Calculated properties

With derived from HSE06 and from an estimate of the branch point (r²SCAN), we obtain for SrZnO2 (strontium zinc oxide) (space group Pnma, No. 62) a shifted CNL position E_CNL − EV of 2.961 eV. Calculations on arsenene on Bi2Te2Se with HSE06 with r²SCAN's spin-orbit shift yield a computed Eg(arsenene) of 2.12 eV. With r²SCAN+rVV10 with HSE06 band edges, we obtain for germanium telluride (100) (Fm-3m) covered by AgIn5Se8(001) (P-42m) a VBO (AgIn5Se8 − GeTe) of -1.46 eV and a CBO (AgIn5Se8 − GeTe) of -0.562 eV. Calculations on scandium aluminate (100) (Pnma)/scandium niobate (110) (P2/c) with r²SCAN+rVV10 yield a work of separation of 1.83 J m⁻², a shortest nearest-neighbour distance across the interface of 1.99 Å and an interfacial dipole energy of -0.299 eV. Calculations on thorium dioxide (111) (Fm-3m)/aluminum phosphide (111)A (F-43m), lattice match 2 with r²SCAN+rVV10 yield a work of separation of 1.82 J m⁻², a shortest nearest-neighbour distance across the interface of 1.85 Å and an interfacial dipole energy of -1.48 eV. With r²SCAN+rVV10, we obtain for C2/m NbTe2(20-1) on F-43m CdTe(110) (remark: this method failed a lab check: work of separation) a work of separation of 0.214 J m⁻². With r²SCAN+rVV10, we obtain for nickel subsulfide (10-11) (R32)/copper(111) (Fm-3m), lattice match 4 a work of separation of 1.95 J m⁻², a shortest nearest-neighbour distance across the interface of 2.25 Å and a contact potential difference of -0.256 eV. Calculations on the Hg0.3125Zn0.6875S0.3125Se0.6875/GaAs0.625P0.1875Sb0.1875 heterojunction, (110) orientation, at the in-plane lattice constant of Ge with HSE06 with spin–orbit coupling (remark: this method failed a lab check: barrier for electrons) yield a CBO (GaAs0.625P0.1875Sb0.1875 − Hg0.3125Zn0.6875S0.3125Se0.6875) of 0.539 eV. Calculations on C2/m Al2O3(100) on Pnnm FeSe2(101) with r²SCAN+rVV10 yield a work of separation of 0.419 J m⁻², a shortest nearest-neighbour distance across the interface of 2.91 Å and an interfacial dipole energy of 0.307 eV. Calculations on silicon nitride (10-10) (P31c) covered by germanium(110) (Fd-3m) with r²SCAN+rVV10 with HSE06 band edges yield a VBO (Ge − Si3N4) of 2.00 eV and a CBO (Ge − Si3N4) of -3.47 eV. Calculations on Ba2ZnBi2(010) (Ibam) covered by sodium pentasulfide (001) (Pnma) with r²SCAN+rVV10 with HSE06 band edges yield a VBO (Na2S5 − Ba2ZnBi2) of -1.94 eV and a CBO (Na2S5 − Ba2ZnBi2) of 0.805 eV. With r²SCAN+rVV10, we obtain for trinickel diselenide (10-11) (R32)/tantalum nitride (100) (Fm-3m) a work of separation of 1.45 J m⁻², a shortest nearest-neighbour distance across the interface of 2.08 Å and a contact potential difference of 1.50 eV. Calculations on indium monoselenide (0001) (P63/mmc)/gallium arsenide (111)A (F-43m), lattice match 2 with r²SCAN+rVV10 yield a work of separation of 0.367 J m⁻², a shortest nearest-neighbour distance across the interface of 2.97 Å and an interfacial dipole energy of -0.247 eV. Calculations on beryllium telluride (110) (F-43m)/lanthanum hafnate (110) (Fd-3m) with r²SCAN+rVV10 yield a work of separation of 0.970 J m⁻², a shortest nearest-neighbour distance across the interface of 1.53 Å and an interfacial dipole energy of 1.75 eV. Calculations on a (1 0 -2)-oriented surface of Zn3Al2S6 (zinc aluminum sulfide) (space group C2, No. 5) with r2SCAN meta-GGA yield a surface formation energy of 0.6 J m⁻². Calculations on zirconium digermanide (010) (Cmcm)/InGaSb2(100) (P-4m2) [zincblende (110)] with r²SCAN+rVV10 (remark: this method failed a lab check: work of separation) yield a work of separation of 1.36 J m⁻². Calculations on zinc sulfide (110) (F-43m)/copper gallium sulfide (110) (I-42d) with r²SCAN+rVV10 yield a work of separation of 1.34 J m⁻², a shortest nearest-neighbour distance across the interface of 2.27 Å and an interfacial dipole energy of -0.183 eV. Calculations on ordered Mg0.25Zn0.75Se (space group I-42m, No. 121) with HSE06 with spin-orbit coupling where it matters, at 300 K yield an electron density-of-states effective mass (HSE06) of 0.16 m_0. With r²SCAN+rVV10, we obtain for silver(111) (Fm-3m)/RbNdSe2(10-14) (R-3m), lattice match 2 (remark: this method failed a lab check: work of separation) a work of separation of 0.721 J m⁻². With HSE06 with spin–orbit coupling, we obtain for the gallium arsenide/AlGaAs (Al fraction 0.6875) heterojunction, (001) orientation, at the in-plane lattice constant of GaAs a CBO (Al0.6875Ga0.3125As − GaAs) of 0.253 eV, a VBO (GaAs − Al0.6875Ga0.3125As) of 0.397 eV, a computed Eg(GaAs) of 1.30 eV and a computed Eg(Al0.6875Ga0.3125As) of 1.95 eV. Calculations on strontium chloride (111) (Fm-3m)/disilicon dinitride oxide (010) (Cmc21) with r²SCAN+rVV10 yield a work of separation of 0.896 J m⁻², a shortest nearest-neighbour distance across the interface of 2.15 Å and an interfacial dipole energy of -0.0271 eV. With r²SCAN+rVV10 with HSE06 band edges, we obtain for a zirconium disilicide (010) (Cmcm)/AlGaN2(100) (Pmc21) [wurtzite (11-20)] Schottky contact (remark: this method failed a lab check: a barrier's change between two metals on one substrate) an n-SBH of 1.42 eV and a p-SBH of 2.97 eV. With r²SCAN+rVV10, we obtain for R-3m YOF(0001) on P63/mmc MoSe2(0001), fit 2 a work of separation of 0.279 J m⁻², a shortest nearest-neighbour distance across the interface of 3.01 Å and an interfacial dipole energy of 0.0363 eV. Calculations on the Mg0.375Cd0.125Zn0.5O/CdZnO (Cd fraction 0.125) heterojunction, (10−10) orientation, at the in-plane lattice constant of GaN with HSE06 with spin–orbit coupling (remark: this method failed a lab check: barrier for holes) yield a VBO (Mg0.375Cd0.125Zn0.5O − Cd0.125Zn0.875O) of -0.411 eV. With r²SCAN+rVV10, we obtain for monolayer InSe on Ti(11-20) (remark: the sheet didn't stay whole) an unrelaxed work of adhesion of 5.90 J m⁻², an interfacial spacing of 1.01 Å, a WF of the contact of 3.31 eV and a ΔE_vac on adding the sheet of 1.94 eV. Calculations on P-62m Pt2Ge(11-21) on Fm-3m Al(111) with r²SCAN+rVV10 yield a work of separation of 3.16 J m⁻², a shortest nearest-neighbour distance across the interface of 2.49 Å and a contact potential difference of 1.13 eV. With r²SCAN+rVV10, we obtain for ZrRh3(111) (Pm-3m)/ScRh3(111) (Pm-3m) a work of separation of 4.90 J m⁻², a shortest nearest-neighbour distance across the interface of 2.75 Å and a contact potential difference of 0.216 eV. Calculations on silicon(100) (Fd-3m) covered by strontium disulfide (001) (I4/mcm) with r²SCAN+rVV10 with HSE06 band edges yield a VBO (SrS2 − Si) of 0.190 eV and a CBO (SrS2 − Si) of 1.45 eV. Calculations on a platinum manganese (001) (P4/mmm)/lead zirconate (001) (Pbam) Schottky contact with r²SCAN+rVV10 with HSE06 band edges (remark: this method failed a lab check: a barrier's change between two metals on one substrate) yield an n-SBH of -0.193 eV and a p-SBH of 3.73 eV. With r2SCAN meta-GGA, we obtain for Li4Ta3NbO12 (lithium tantalum niobium oxide) (space group R3, No. 146) a computed band gap of 4.2 eV. When LiNb0.25Ta0.75O3 (alloy, R3c) is measured, the band gap is 4.18 eV (diffuse reflectance). Calculations on tin monosulfide (100) (Pnma)/magnesium oxide (100) (Fm-3m) with r²SCAN+rVV10 yield a work of separation of 0.445 J m⁻², a shortest nearest-neighbour distance across the interface of 3.05 Å and an interfacial dipole energy of 0.246 eV. With r²SCAN+rVV10 with HSE06 band edges, we obtain for Pmmn CuTe(001) on P-4m2 Ga2AsP(100) [zincblende (110)] (remark: this method failed a lab check: a barrier's change between two metals on one substrate) an n-SBH of 1.35 eV and a p-SBH of 0.408 eV.